Zn2SiO4 phase III by r²SCAN -> shear modulus 38 GPa, Young's modulus 100 GPa
(310)-oriented ordered Mg0.2Zn0.8Se surface (I-4) by r2SCAN+rVV10 -> surface energy 0.67 J/m2
(210)-oriented PtBiSe surface (P2_13) by r2SCAN+rVV10 -> surface energy 0.76 J/m2
Bi2O2S (Pnnm) by r2SCAN+rVV10 -> lattice thermal conductivity in its best direction at 300 K by the Boltzmann equation in r2SCAN 2.27 W/(m K)
(210)-oriented PtNi3Si4 surface (P2_1/m), ISPIN = 1 by r²SCAN -> surface energy 1.74 J/m2
ScYS2 (R-3m) by isotropic Eliashberg theory in r2SCAN -> superconducting temperature by isotropic Eliashberg theory 6.2 K
Cu3PSe2S2 (Pmn2_1), temperature: 300, mass of: Se, mass: 127.6 by Boltzmann equation in r2SCAN, with Se's mass set to 127.6 -> share of the lattice thermal conductivity that is tunnelling between modes at 300 K by the Boltzmann equation in r2SCAN, with one element's mass changed 4.42 %, share of the heat-carrying phonons' scattering that is by four-phonon collisions at 300 K by the Boltzmann equation in r2SCAN, with one element's mass changed 11.7 %, free path beyond which half of the heat is carried at 300 K by the Boltzmann equation in r2SCAN, with one element's mass changed 93.4 nm, lattice thermal conductivity along a at 300 K by the Boltzmann equation in r2SCAN, with one element's mass changed 2.67 W/(m K), lattice thermal conductivity along b at 300 K by the Boltzmann equation in r2SCAN, with one element's mass changed 2.26 W/(m K), lattice thermal conductivity along c at 300 K by the Boltzmann equation in r2SCAN, with one element's mass changed 2.99 W/(m K)
C40 TiSi2 (P6222) by r²SCAN -> calculated band gap 0.00 eV [lab value: TiSi2 (Fddd): band gap = 0 eV (a metal, no gap)]
InAsSe (Pnma) by r2SCAN+rVV10 -> calculated band gap 0.63 eV
AlCu2Y (Fm-3m) by r²SCAN -> volume 16.6 Å³/atom
(10-12)-oriented MgAs2O6 surface (P-31m) by r²SCAN -> surface energy 0.92 J/m2
MgCoF6 (R-3) by r2SCAN+U -> bulk modulus 41 GPa
Ba2VO4 (P21/c) by r2SCAN+U -> density 5.33 g/cm³, energy above competing phases -8 meV/atom
ZnNdCsTe3 (Cmcm) by Boltzmann equation in r2SCAN+rVV10 -> share of the lattice thermal conductivity that is tunnelling between modes in r2SCAN with dispersion forces at 300 K 9.86 %, ratio of the best direction's lattice thermal conductivity to the worst's at 300 K by the Boltzmann equation in r2SCAN 3.83, lattice thermal conductivity in its worst direction at 300 K by the Boltzmann equation in r2SCAN 0.40 W/(m K), mean width of the phonons, as a share of their frequency, in r2SCAN with dispersion forces at 300 K 2.9 %, mean lattice thermal conductivity at 300 K by the Boltzmann equation in r2SCAN 0.93 W/(m K)
CaMnGe2O6 (C2/c) by derived from displacements and Berry phases for the dielectric response (r2SCAN+U) -> mean frequency of the polar vibrations 235 cm⁻¹
CdSiAsP (I2_12_12_1) by DD-RSH-CAM with spin-orbit coupling -> calculated band gap 1.80 eV
(11-20)-oriented ZnLiNaS2 surface (P3m1) by r2SCAN+rVV10 -> surface energy 0.62 J/m2
NdCo4B (P6/mmm) by r²SCAN (remark: 4f moments left out; the magnetic order is undecided) -> largest atomic moment 1.93 μB, magnetisation 0.67 T, size of the spin polarisation at Fermi level 31 % [lab value: ordered moment = 2.4 μB (for Nd, 2 K, 1a site), saturation moment per atom = 0.967 μB (CeCo4B type, 4.2 K)]
CsNaZnTe2 (C2/c) by DD-r2SCANH with spin-orbit coupling -> calculated band gap 3.30 eV
Sn5AuSe4 (I4/mmm) by r2SCAN+rVV10 -> bulk modulus 58 GPa
Sc4GeTe3 (Cmmm) by r²SCAN -> formation energy -1.27 eV/atom
geikielite (TiMgO3) by r²SCAN -> lattice thermal conductivity along a at 300 K by the Boltzmann equation in r2SCAN 12.29 W/(m K), lattice thermal conductivity along b at 300 K by the Boltzmann equation in r2SCAN 12.29 W/(m K), lattice thermal conductivity along c at 300 K by the Boltzmann equation in r2SCAN 11.47 W/(m K), free path beyond which half of the heat is carried at 300 K by the Boltzmann equation in r2SCAN 45.6 nm, mean lattice thermal conductivity with one isotope of each element at 300 K by the Boltzmann equation in r2SCAN 12.15 W/(m K), share of the heat-carrying phonons' scattering that is by four-phonon collisions at 300 K by the Boltzmann equation in r2SCAN 4.5 % [lab value: thermal conductivity = 6.7 W/(m K) (ceramic, 298 K, 1.7% porosity), thermal conductivity = 7.53 W/(m K) (commercial dielectric ceramic grade)]
orthorhombic inverse perovskite Sr3SiO by r2SCAN+rVV10 -> density 4.02 g/cm³, energy above competing phases -23 meV/atom, cohesive energy 4.22 eV/atom
(110)-oriented TbK2Cl5 surface (Pnma) by r²SCAN -> surface energy 0.23 J/m2